crystal & space group & case & theory & remark & result & experimental value \\
\hline
orthorhombic Li$_{2}$HgSiSe$_{4}$ & #40 & - & PBEsol & - & mean atomic volume 23.9 Å3/atom & - \\
tetragonal Pb$_{2}$FeTaO$_{6}$ & #123 & (110) biaxial strain, ε = -2.4% & HSE06 & not the ground state & maximum atom-resolved spin moment 4.254 μ_B & unstrained Pb2FeTaO6 (alloy, R3m): ordered moment = 3.08 μB (for Fe, 10 K, neutron powder diffraction) \\
monoclinic Sc$_{8}$Si$_{2}$N$_{2}$Se$_{3}$S & #12 & - & PET-OMAD-S (machine-learned potential) & - & lowest ω$_{opt}$(Γ) (< 0 if imaginary) 76.14 cm-1 & - \\
Ba2Os2O7 & Fd-3m & - & PET-OMat-S (machine-learned potential) & - & longitudinal sound speed in the polycrystalline material 5.640 km/s; polycrystalline transverse sound velocity 2.966 km/s; Debye characteristic temperature from elastic data 404.9 K & - \\
orthorhombic ZrSnTe$_{4}$ & #36 & - & rev-vdW-DF2 & doubtful: the gap is so narrow that the bands may be crossed or inverted & calculated min. direct gap 0.121 eV & - \\
orthorhombic Mg$_{3}$GaSn$_{4}$ & #47 & (001) biaxial strain, ε = +1% & r²SCAN & - & cell parameter a 4.354 Å; lattice parameter b 4.547 Å; unit-cell edge length c 9.467 Å; ρ$_{calc}$ 5.471 g/cm³; mean nearest-neighbor separation 3.148 Å; minimum first-shell distance around Ga 3.148 Å & - \\
orthorhombic InGaO$_{3}$ & #36 & +2% biaxial (010) strain at constant perpendicular cell length & HSE06+D3 & - & calculated E$_{gap}$ 3.24 eV & unstrained InGaO3 (β-Ga2O3 type, C2/m): band gap = 3.3 eV (approximate) \\
CsBiSSe & R3m & +0.8% biaxial strain in the (0001) plane & r2SCAN+SOC & - & hole conductivity effective mass (directional harmonic mean) 0.815 m_e; strain energy per atom 0.784 meV atom⁻¹; average in-plane stress (tensile positive) 0.480 GPa & - \\
monoclinic C$_{6}$H$_{6}$F$_{8}$O$_{6}$ & #15 & P = 1 GPa & rVV10 & - & cell parameter a 19.98 Å; lattice parameter b 5.071 Å; unit-cell edge length c 10.38 Å; ρ$_{calc}$ 2.171 g/cm³; mean nearest-neighbor separation 1.240 Å; minimum first-shell distance around C 1.254 Å & C6H6F8O6 (C2/c): a = 21.793, b = 5.254, c = 10.807 Å (single crystal, 293 K, single-crystal diffraction, on the paper's own axes) \\
orthorhombic Hf$_{3}$Bi$_{2}$Sb & #63 & - & HSE12s & - & electronic density of states near the Fermi level (within about 0.4 eV) 0.424 states/eV per atom & - \\
Ca4AgGeN2 & Amm2 & - & PBEsol & - & mean atomic volume 19.7 Å3/atom & - \\
monoclinic Rh$_{6}$Pt & #12 & - & optB86b-vdW & - & electronic density of states near the Fermi level (within about 0.2 eV) 1.426 states/eV per atom & - \\